Calculations on W$_{5}$Mo$_{2}$C$_{7}$ (Cm, #8) (+3.6% uniaxial strain along [001]) with PBE yield a DOS near E$_{F}$ (about ±0.4 eV) of 0.184 states/eV per atom, a ΔE vs. the undeformed cell of 25.26 meV per atom and a uniaxial stress (+ tensile, − compressive) of 20.93 GPa.

With GW (G0W0@PBE), we obtain for 1T-SnSe2 (P-3m1) a computed E$_{gap}$ of 0.8 eV. In the lab, it shows a band gap of 0.97 eV (trigonal).

Calculations on a sheet of WSe2 (+6% uniaxial strain in its plane, at right angles to a shortest lattice vector, other dimensions held) with HSE06 yield a computed E$_{gap}$ of 0.0 eV.

Calculations on CdCl2 (R-3m) with vdW-DF-cx yield a max. Γ phonon freq. (computed cell) of 236.3 cm-1.

With LDA, we obtain for BaSrMn$_{2}$O$_{6}$ (P$\bar{6}$m2, #187) (+2.4% uniaxial strain along [1-100]) (remark: not the ground state) a magnetization M of 0.6 Bohr magnetons per atom.

Calculations on BiSbN$_{2}$Cl$_{2}$ (Cmmm, #65) with rSCAN (remark: doubtful) yield a DOS near E$_{F}$ (about ±0.2 eV) of 0.244 states/eV per atom.

With PET-MAD-S 1.6 (machine-learned potential), we obtain for ordered BiTe$_{0.25}$Se$_{0.75}$ (R$\bar{3}$m, #166) (+2% biaxial strain in the (0001) plane, other dimensions held) a ΔE vs. the undeformed cell of 9.990 meV per atom and a mean in-plane stress σ$_{∥}$ (positive = tensile) of 2.617 GPa.

Calculations on MnP-type palladium monosilicide with PBE yield a calculated density of 7.421 g/cc, an average nearest-neighbor distance ⟨d$_{NN}$⟩ of 2.458 angstrom, a unit cell dimension a of 5.638 angstrom, a b of 3.453 angstrom, a c-axis lattice parameter of 6.183 angstrom and an average of the 10 shortest interatomic distances from the Pd site of 2.685 angstrom. As measured, PdSi (Pnma) has a density of 7.693 g/cm³ (MnP type, X-ray density) and a = 5.599, b = 3.381, c = 6.133 Å (diffraction, on the paper's own axes).

With PBE+D3(BJ), we obtain for AlCl3 (C2/m) (at 1 GPa) a longest Al–X distance (X = first-shell neighbor) of 2.322 angstrom and a volume change of -4.596 %.

With PBEsol, we obtain for Pb$_{2}$CaMoO$_{6}$ (Fm$\bar{3}$m, #225) (remark: without LO-TO splitting) a highest-frequency Γ mode without LO–TO splitting of 836 cm-1.

With r²SCAN+D3(BJ), we obtain for Li$_{2}$AgCl$_{3}$ (Immm, #71) (+1.6% biaxial strain in the (100) plane) an effective mass of electrons of 0.47 m0.

With PBEsol, we obtain for Cs$_{2}$AuCoF$_{6}$ (Fm$\bar{3}$m, #225) (on the lattice of Cs2AgCoF6) a computed E$_{gap}$ of 0.0 eV.